According to r²SCAN, fluorite-type Al2Cu (-3% biaxial strain parallel to (001)) has a volume of 15.2 Å³/atom. Experiment gives unstrained Al2Cu (I4/mcm) a volume of 14.96 Å³/atom (diffraction).

At the PET-OMAD-S (machine-learned potential) level, Al4PAs2Sb (Pm) (remark: without LO-TO splitting) shows a highest zone-center phonon frequency of 411 cm-1.

At the PET-OMAD-S (machine-learned potential) level, MgCdSe2 (R3m, rhombohedral) (lattice parameters set to MgZnSe2 values) (remark: without LO-TO splitting) shows a highest zone-center phonon frequency of 326 cm-1.

At the SevenNet-0 (machine-learned potential) level, In2AlP3 (P3m1, trigonal) shows a formation energy of -0.34 eV/atom.